According to HISS, a (0001) film of Mg6Ir2Rh (about 8 Å thick (on the ordered crystal's own axes), with In for the outermost Mg) has a calculated band gap of 0.00 eV.

According to DFT (r2SCAN), a $\mathrm{P_{Cd}}$ center in wurtzite cadmium(II) telluride (space group P6$_3$mc) (substitution level 1/18) (remark: doubtful: the cell's symmetry or starting geometry may have kept it from a lower structure) has a mean distance between the dopant and its 4 nearest neighbours of 2.836 Å and an atomic volume change ΔΩ/Ω$_0$ of 0.007 %.

According to PET-OMat-S (machine-learned potential), CdZn$_4$S$_2$Se$_3$ (space group Imm2) has a ΔE$_f$ of -0.71 eV/atom.

According to MS-PBEl, Zr substituting for Y (14-fold site) in Y6PdIn2 (space group P-62m) (1 in 18) (remark: doubtful: it includes the strain energy of another functional's geometry) has a substitution energy of 0.40 eV.

At the r2SCAN+rVV10 level, an atomically thin sheet of Hf$_3$Te$_2$ (space group I4/mmm) (3 ML) shows a density of states within about 0.2 eV of the Fermi energy of 0.396 states/eV per atom.

At the HSE06+D3 level, In4Ga2Te3Se3 (space group Cm) shows a calculated band gap of 0.97 eV.

According to r2SCAN+rVV10, the (110) surface of Zr$_5$Ru$_4$Ni (space group P4/mmm) (6.8 Å thin film) has a density of states within about 0.2 eV of the Fermi energy of 0.709 states/eV per atom.

According to r2SCAN+rVV10, a $\mathrm{Se_{Al}}$ center in yttrium monoaluminate (space group Pnma) (substitution level 1/8) has a total spin magnetic moment of the cell of 1 μB and a maximum atom-resolved spin moment of 0.333 μB.

According to hybrid DFT (HSE06), the (010) surface of SnHg$_3$Se$_4$ (space group Pmn2$_1$) (15.0 Å thin film) has an IP of 5.02 eV.

At the DFT (r2SCAN) level, a $\mathrm{Nb_{Ge}}$ center in rutile germanium(IV) oxide (substitution level 1/16) (remark: doubtful) shows a maximum atom-resolved spin moment of 0.543 μB.

At the DFT (r2SCAN) level, the (11-20) surface of HfNbInC (space group P-3m1) (4.8 Å film) shows a workfunction of 3.81 eV.

According to TM, the (100) surface of Mg2CdZn2Te5 (space group I-4m2) (6.7 Å film) has a calculated smallest direct gap of 1.873 eV.

At the PBE0 level, Cs$_3$KH$_4$S$_2$Se$_2$ (space group P1) shows an optical transition energy (median) of 9.617 eV.

At the hybrid DFT (HSE06) level, the (110) surface of Y$_5$RhAu$_4$ (space group P4/mmm) (9.9 Å thin film) shows a workfunction of 3.35 eV.

According to DFT-PBEsol, Ba3CaRu2O9 (space group P63/mmc) (remark: not the ground state) has an a-axis lattice constant of 5.855 Å and a c-axis lattice parameter of 14.27 Å. Measurements on Ba3CaRu2O9 (P63/mmc) find a = 5.891, c = 14.571 Å (diffraction).

At the PET-OMat-S (machine-learned potential) level, Ca$_2$MgNi$_2$ (space group Immm) shows a ΔE$_f$ of -0.16 eV/atom.

At the BEEF-vdW level, the (110) surface of Sc$_2$RuNi (space group P4/mmm) (11.2 Å thin film) shows a density of states within about 0.2 eV of the Fermi energy of 0.694 states/eV per atom.

According to HISS, HgZn2Se2Te (space group P3m1) has a calculated smallest direct gap of 1.217 eV and a hole effective mass (harmonic mean over directions) of 0.220 m_e.

According to DFT (LDA), substitutional B on the Zn site in Zn<sub>4</sub>CsP<sub>2</sub>As (space group P4/mmm) (1 in 16) has a calculated highest occupied to lowest unoccupied eigenvalue gap of 0.000 eV.

According to hybrid DFT (HSE06), AgBiSTe (space group P4/nmm) has a density of states within about 0.2 eV of the Fermi energy of 0.076 states/eV per atom.

At the MACE-MPA-0 (machine-learned potential) level, Ag$_{12}$InAu$_3$ (space group Fmm2) shows a ΔE$_f$ of -0.05 eV/atom.

According to DFT (r2SCAN), a neutral $\mathrm{Ni_{Ti}}$ center in BaTiNiP$_2$ (space group I$\bar{4}$m2) (25 atoms per supercell, pure elements as reference) has a formation energy E$_f$ of 1.95 eV.

According to hybrid DFT (HSE06), the (100) surface of Ti$_4$N$_3$ (space group I4/mmm) (8.4 Å thin film) has a calculated band gap of 0.00 eV.

According to PET-OMAD-S (machine-learned potential), LiCu2SbS4 (space group Pc) has an average volume per atom of 19.6 Å³ per atom.

According to r2SCAN+D4, a neutral Al vacancy (next to 8 Al and 4 Cu) in CuAl7 (space group P1) (32-atom cell, Al-rich) (remark: doubtful: it includes the strain energy of another functional's geometry) has a formation energy E$_f$ of 0.74 eV.

According to DFT (r2SCAN), a neutral $\mathrm{Mn_{Cr}}$ center in Mn$_2$Cr$_3$AlS$_8$ (space group R$\bar{3}$m) (28 atoms per supercell, pure elements as reference) has a formation energy E$_f$ of 0.57 eV.

According to hybrid DFT (HSE06), a $\mathrm{Mn_{Al}}$ center in Ti$_2$AlC MAX phase (x_Mn = 12.5%) has a density of states within about 0.4 eV of the Fermi energy of 0.300 states/eV per atom, a spin polarization near the Fermi level of 1.91 %, a total spin magnetic moment of the cell of 4.553 μB and a maximum atom-resolved spin moment of 4.488 μB.

At the DFT (r2SCAN) level, Li4SrBi2 (space group R-3m) shows a ΔE$_f$ of -0.81 eV/atom.

According to DFT (r2SCAN), Ca$_3$PBrCl$_2$ (space group P4/mmm) has a hole effective mass (harmonic mean over directions) of 0.471 m_e, a G$_{VRH}$ of 28.79 GPa, a Young's modulus (Voigt–Reuss–Hill average) of 70.48 GPa, an E$_{mix}$ (ref. Ca$_3$PBr$_3$ and Ca$_3$PCl$_3$, both Pm$\bar{3}$m) of 4.309 meV/atom, a Poisson's ratio from the Hill-averaged bulk and shear moduli of 0.224 and a v$_L$ (polycrystal) of 5.541 km/s.

According to r2SCAN+SOC, a neutral $\mathrm{Vac_{Sr}}$ center (site 2 of 3) in Sr$_3$CaAg$_4$ (space group P4/mmm) (32 atoms per supercell, pure elements as reference) has a formation energy E$_f$ of 1.49 eV.

According to evGW0@r2SCAN, CsRbAuP (space group Amm2) has a calculated widest band gap in the vicinity of the Fermi level of 1.454 eV and a calculated highest occupied to lowest unoccupied eigenvalue gap of 1.454 eV.

According to DFT-PBEsol, Te substituting for Al in 2H-CuAlO2 (space group P63/mmc) (1 in 8) has a substitution energy of 10.30 eV.